DFT (PBEsol) predicts that cubic TiCo7 [No. 225] has a modulus of rigidity of 102 GPa and an elastic modulus of 264 GPa. r2SCAN meta-GGA predicts that monoclinic Li5Ni2Fe5O12 [No. 5] has a formation energy from the elements of -1.76 eV/atom. r²SCAN+rVV10 gives tetragonal dilithium cyanamide [No. 139] a modulus of rigidity of 14 GPa and an elastic modulus of 39 GPa. r²SCAN+rVV10 predicts that Ag2BeSnS4 [I-4] has a mean atomic volume of 20.9 Å³ per atom. r²SCAN+U predicts that tetragonal Mg14ZnMnO16 [No. 123] has a mean atomic volume of 9.4 Å³ per atom. r2SCAN meta-GGA gives Ca2Mn3O8 [C2/m] a modulus of rigidity of 64 GPa and an elastic modulus of 167 GPa. Experiment gives CsCuO (Cmcm) a volume of 25.60 Å³/atom (diffraction). r2SCAN meta-GGA gives orthorhombic CsCuO [No. 63] a mean atomic volume of 26.1 Å³ per atom. DFT (PBEsol) predicts that Gd6NiTe2 [P-62m] has a total magnetic moment per atom of 5.00 μ_B/atom. r2SCAN meta-GGA predicts that MnAl3 [P-1] has a mean atomic volume of 15.1 Å³ per atom. r2SCAN meta-GGA predicts that orthorhombic HfMoSi [No. 62] has a formation energy from the elements of -0.75 eV/atom. r2SCAN meta-GGA gives the tetragonal Zr3Co2Zn(001) surface [No. 123] a specific surface energy of 1.86 J m-2. r2SCAN meta-GGA predicts that the Ni2In-type dirubidium sulfide(11-24) surface (remark: perhaps lowered by a distortion) has a specific surface energy of 0.25 J m-2. r2SCAN meta-GGA predicts that monoclinic Sr3P14 [No. 14] has a ρ of 2.85 g/cc, a formation energy with respect to competing phases of 3 meV atom⁻¹ and an atomization energy per atom of 3.67 eV/atom. r2SCAN meta-GGA predicts that orthorhombic Fe13Zn3 [No. 38] has a total magnetic moment per atom of 2.13 μ_B/atom. Experiment gives Ca3Al2N4 (C2/c) a volume of 13.42 Å³/atom (293 K, diffraction). r2SCAN meta-GGA gives β-Ca3Al2N4 a mean atomic volume of 13.2 Å³ per atom. r2SCAN meta-GGA gives cubic Cu3Ni4ZrO12 [No. 204] a modulus of rigidity of 91 GPa and an elastic modulus of 243 GPa.